According to GGA-PBEsol, LaAuGa2Al4 in P4/mmm has an elastic tensor component C33 of 149.7 GPa, an elastic tensor component C44 of 62.68 GPa, a ν_VRH of 0.280, a longitudinal wave speed cL in a polycrystal of 4.916 km s⁻¹, an isotropic aggregate VS of 2.717 km s⁻¹ and a ΘD (elastic) of 337.2 K.
At the HSE level, Cs3NbO4 in I-42m shows an elastic tensor component C33 of 35.07 GPa, an elastic tensor component C44 of 9.15 GPa, a ν_VRH of 0.371, a longitudinal wave speed cL in a polycrystal of 2.977 km s⁻¹, an isotropic aggregate VS of 1.349 km s⁻¹ and a ΘD (elastic) of 149.5 K.
At the GGA-PBEsol level, Ba5AuZn4 in P4/mmm shows an elastic tensor component C33 of 40.98 GPa, an elastic tensor component C44 of 18.80 GPa, a ν_VRH of 0.264, a longitudinal wave speed cL in a polycrystal of 2.788 km s⁻¹, an isotropic aggregate VS of 1.579 km s⁻¹ and a ΘD (elastic) of 165.8 K.
According to r²SCAN, Ta2Au2C in R-3m has an elastic tensor component C33 of 314.2 GPa, an elastic tensor component C44 of 77.44 GPa, a ν_VRH of 0.355, a longitudinal wave speed cL in a polycrystal of 4.173 km s⁻¹, an isotropic aggregate VS of 1.977 km s⁻¹ and a ΘD (elastic) of 266.3 K.
At the rVV10 level, NiS2 in P63mc shows an elastic tensor component C33 of 49.65 GPa, an elastic tensor component C44 of 7.90 GPa and a ν_VRH of 0.322.
At the GGA-PBEsol level, PbSrPBr in R3m (in the BaSrPBr lattice) shows an elastic tensor component C33 of 14.14 GPa, an elastic tensor component C44 of 8.58 GPa, a ν_VRH of 0.193, a longitudinal wave speed cL in a polycrystal of 2.354 km s⁻¹, an isotropic aggregate VS of 1.453 km s⁻¹ and a ΘD (elastic) of 148.1 K.
At the GGA-PBEsol level, SrLiSeF in P4/nmm shows an elastic tensor component C33 of 68.61 GPa, an elastic tensor component C44 of 35.55 GPa, a ν_VRH of 0.240, a longitudinal wave speed cL in a polycrystal of 4.608 km s⁻¹, an isotropic aggregate VS of 2.696 km s⁻¹ and a ΘD (elastic) of 335.9 K.
According to r²SCAN, ZrVSb in I4/mmm has an elastic tensor component C33 of 228.9 GPa, an elastic tensor component C44 of 44.50 GPa, a ν_VRH of 0.330, a longitudinal wave speed cL in a polycrystal of 5.177 km s⁻¹, an isotropic aggregate VS of 2.609 km s⁻¹ and a ΘD (elastic) of 323.6 K.
According to GGA-PBEsol, Co2PtPdSi2 in P-4m2 has an elastic tensor component C33 of 350.4 GPa, an elastic tensor component C44 of 57.23 GPa, a ν_VRH of 0.342, a longitudinal wave speed cL in a polycrystal of 5.583 km s⁻¹, an isotropic aggregate VS of 2.738 km s⁻¹ and a ΘD (elastic) of 384.9 K.
According to r²SCAN, MgTlO6Br in P312 has an elastic tensor component C33 of 185.9 GPa, an elastic tensor component C44 of 30.30 GPa, a ν_VRH of 0.333, a longitudinal wave speed cL in a polycrystal of 5.457 km s⁻¹, an isotropic aggregate VS of 2.730 km s⁻¹ and a ΘD (elastic) of 403.3 K.
According to GGA-PBEsol, K2SiBr6 in I4/m has an elastic tensor component C33 of 19.60 GPa, an elastic tensor component C44 of 4.64 GPa, a median optical transition energy E_med of 7.688 eV, a ν_VRH of 0.339, a longitudinal wave speed cL in a polycrystal of 2.346 km s⁻¹ and an isotropic aggregate VS of 1.159 km s⁻¹.
According to GGA-PBEsol, MoRu8 in I4/mmm has an elastic tensor component C33 of 489.4 GPa, an elastic tensor component C44 of 244.8 GPa, a ν_VRH of 0.270, a longitudinal wave speed cL in a polycrystal of 6.842 km s⁻¹, an isotropic aggregate VS of 3.839 km s⁻¹ and a ΘD (elastic) of 532.9 K.
According to r²SCAN, LaYSbAs in R3m has an elastic tensor component C33 of 108.0 GPa, an elastic tensor component C44 of 54.23 GPa, a ν_VRH of 0.244, a longitudinal wave speed cL in a polycrystal of 4.516 km s⁻¹, an isotropic aggregate VS of 2.628 km s⁻¹ and a ΘD (elastic) of 280.1 K.
At the GGA-PBEsol level, Cr2FeN in P63/mmc shows an elastic tensor component C33 of 576.6 GPa, an elastic tensor component C44 of 110.2 GPa, a ν_VRH of 0.297, a longitudinal wave speed cL in a polycrystal of 7.998 km s⁻¹, an isotropic aggregate VS of 4.299 km s⁻¹ and a ΘD (elastic) of 676.6 K.
According to r2SCAN+D3(BJ), MgAl2SnO6 in P-3m1 has an elastic tensor component C33 of 64.10 GPa, an elastic tensor component C44 of 48.99 GPa and a ν_VRH of 0.221.
According to GGA-PBEsol, Sc4RuFe in I422 (at 4 GPa) has an elastic tensor component C33 of 188.4 GPa, an elastic tensor component C44 of 16.77 GPa, a ν_VRH of 0.372, a longitudinal wave speed cL in a polycrystal of 5.455 km s⁻¹, an isotropic aggregate VS of 2.459 km s⁻¹ and a ΘD (elastic) of 315.9 K.
At the GGA-PBEsol level, Ba5AgZn4 in P4/mmm shows an elastic tensor component C33 of 38.52 GPa, an elastic tensor component C44 of 18.61 GPa, a ν_VRH of 0.252, a longitudinal wave speed cL in a polycrystal of 2.857 km s⁻¹, an isotropic aggregate VS of 1.645 km s⁻¹ and a ΘD (elastic) of 171.8 K.
At the r²SCAN level, Mo4IrRhNi2 in P4/mmm shows an elastic tensor component C33 of 417.1 GPa, an elastic tensor component C44 of 155.0 GPa, a ν_VRH of 0.315, a longitudinal wave speed cL in a polycrystal of 6.065 km s⁻¹, an isotropic aggregate VS of 3.154 km s⁻¹ and a ΘD (elastic) of 438.0 K.
At the GGA-PBEsol level, La3Zn4Si2 in P-62m (in the Sc3Zn4Si2 lattice) shows an elastic tensor component C33 of 294.2 GPa, an elastic tensor component C44 of 116.9 GPa, a ν_VRH of 0.353, a longitudinal wave speed cL in a polycrystal of 5.534 km s⁻¹, an isotropic aggregate VS of 2.636 km s⁻¹ and a ΘD (elastic) of 350.0 K.
At the r²SCAN level, Cu5AgNi2 in I4/mmm shows an elastic tensor component C33 of 193.6 GPa, an elastic tensor component C44 of 89.40 GPa, a ν_VRH of 0.350, a longitudinal wave speed cL in a polycrystal of 5.015 km s⁻¹, an isotropic aggregate VS of 2.408 km s⁻¹ and a ΘD (elastic) of 353.3 K.
At the r²SCAN level, Sc4PtPd2Zn in R-3m shows an elastic tensor component C33 of 177.3 GPa, an elastic tensor component C44 of 29.59 GPa, a ν_VRH of 0.363, a longitudinal wave speed cL in a polycrystal of 4.632 km s⁻¹, an isotropic aggregate VS of 2.149 km s⁻¹ and a ΘD (elastic) of 275.1 K.
According to GGA-PBEsol, Pd5Cu2Sb in I4/mmm has an elastic tensor component C33 of 209.0 GPa, an elastic tensor component C44 of 83.58 GPa, a ν_VRH of 0.366, a longitudinal wave speed cL in a polycrystal of 4.746 km s⁻¹, an isotropic aggregate VS of 2.179 km s⁻¹ and a ΘD (elastic) of 300.7 K.
According to GGA-PBEsol, BaSnV2O8 in P-3m1 (in the BaTiV2O8 lattice) has an elastic tensor component C33 of 128.8 GPa, an elastic tensor component C44 of 22.94 GPa, a ν_VRH of 0.369, a longitudinal wave speed cL in a polycrystal of 5.409 km s⁻¹, an isotropic aggregate VS of 2.463 km s⁻¹ and a ΘD (elastic) of 332.6 K.
According to r²SCAN, Mg4IrAuIn2 in P-6m2 has an elastic tensor component C33 of 120.9 GPa, an elastic tensor component C44 of 30.83 GPa, a ν_VRH of 0.326, a longitudinal wave speed cL in a polycrystal of 4.107 km s⁻¹, an isotropic aggregate VS of 2.089 km s⁻¹ and a ΘD (elastic) of 256.7 K.
According to GGA-PBEsol, KNi2Se2 in I4/mmm (in the KNi2S2 lattice) has an elastic tensor component C33 of 86.78 GPa, an elastic tensor component C44 of 38.59 GPa, a ν_VRH of 0.344, a longitudinal wave speed cL in a polycrystal of 4.491 km s⁻¹, an isotropic aggregate VS of 2.192 km s⁻¹ and a ΘD (elastic) of 284.1 K. Measurements on unstrained KNi2Se2 (ThCr2Si2-type tetragonal, I4/mmm) find a Debye temperature of 211 K (powder, calorimetric, specific heat).
At the GGA-PBEsol level, LaAu5 in P6/mmm shows an elastic tensor component C33 of 197.0 GPa, an elastic tensor component C44 of 24.48 GPa, a ν_VRH of 0.378, a longitudinal wave speed cL in a polycrystal of 3.429 km s⁻¹, an isotropic aggregate VS of 1.520 km s⁻¹ and a ΘD (elastic) of 186.7 K.
According to r2SCAN+D3(BJ), CSe2 in P42/mnm has an elastic tensor component C33 of 7.80 GPa and an elastic tensor component C44 of 3.55 GPa.
According to GGA-PBEsol, Y6MoO12 in R-3 has an elastic tensor component C33 of 264.9 GPa, an elastic tensor component C44 of 75.33 GPa, a ν_VRH of 0.304, a longitudinal wave speed cL in a polycrystal of 6.729 km s⁻¹, an isotropic aggregate VS of 3.569 km s⁻¹ and a ΘD (elastic) of 502.1 K.
According to SG4, Cs2CeBr6 in P-3m1 has an elastic tensor component C33 of 12.05 GPa, an elastic tensor component C44 of 2.09 GPa and a ν_VRH of 0.289.
At the HSE level, YNi2TaO6 in R3 shows an elastic tensor component C33 of 238.7 GPa, an elastic tensor component C44 of 80.34 GPa, a largest local magnetic moment (spin contribution) of 1.722 μB, a ν_VRH of 0.308, a longitudinal wave speed cL in a polycrystal of 6.177 km s⁻¹ and an isotropic aggregate VS of 3.252 km s⁻¹.
According to GGA-PBEsol, ordered Al0.8Ga0.2N in I-4m2 has an elastic tensor component C33 of 280.5 GPa, an elastic tensor component C44 of 173.1 GPa, a ν_VRH of 0.256, a Vickers hardness (empirical model) of 17.55 GPa, a longitudinal wave speed cL in a polycrystal of 9.581 km s⁻¹ and an isotropic aggregate VS of 5.487 km s⁻¹.
At the GGA-PBEsol level, Rh2Al2Sn in P-3m1 shows an elastic tensor component C33 of 255.5 GPa, an elastic tensor component C44 of 52.46 GPa, a ν_VRH of 0.321, a longitudinal wave speed cL in a polycrystal of 5.654 km s⁻¹, an isotropic aggregate VS of 2.901 km s⁻¹ and a ΘD (elastic) of 379.2 K.